DFT results

| formula | symmetry | theory | result | measured |
|---|---|---|---|---|
| Pt2Au3 | R-3m | r²SCAN+rVV10 | net magnetization 0.00 μ_B/atom | - |
| Al$_2$La$_2$O$_7$Sr | Cmcm | r2SCAN | elastic shear modulus 107 GPa; E-modulus 266 GPa | Al2La2O7Sr (I4/mmm): shear modulus = 100 GPa (polycrystal, 88.1% dense, ultrasonic) |